Formula & Space group & Case & Functional & Result & experiment \\
\hline
HgZnS₂ & P6₃mc & - & HSE06@PBE & theoretical lowest direct band-gap energy E_dir 1.407 eV & - \\
TlI-type tin monosulfide & - & -1% biaxial strain parallel to (100) & MACE-MPA-0+D3(BJ) (machine-learned potential) & average volume per atom 23.5 Å³ per atom & unstrained SnS (Pnma): volume = 24.31 Å³/atom (diffraction) \\